Simulation summary

| formula | symmetry | method | remark | result | experimental value |
|---|---|---|---|---|---|
| ZnTiNb₂O₈ | C2/c | HSE06 | - | calculated least direct gap 4.60 eV | - |
| KBaPS₄ | Pnma | HSE06 | - | calculated least direct gap 3.45 eV; calculated band gap with spin-orbit coupling 3.45 eV | - |
| Na₂ZrSe₃ | C2/m | HSE06 | - | calculated least direct gap 2.26 eV; calculated band gap with spin-orbit coupling 1.95 eV | - |
| CuIn₃P₂S₂ | P4̄m2 | HSE06 | - | calculated least direct gap 1.06 eV | - |
| Sr₃Si₂As₄ | C2/c | HSE06 | - | calculated least direct gap 1.54 eV; calculated band gap with spin-orbit coupling 1.51 eV | - |
| monoclinic SrAl₂O₄ | - | HSE06 | - | calculated least direct gap 6.02 eV; density 3.55 g/cm³; energy above competing phases -11 meV/atom | band gap 6.5 eV |
| Ca₂Mg(CO₃)₃ | P3̄c1 | HSE06 | - | calculated least direct gap 7.44 eV | - |
| NaSmTe₂ | R3̄m | HSE06 | 4f levels left out | calculated least direct gap 2.83 eV; calculated band gap with spin-orbit coupling 1.44 eV | - |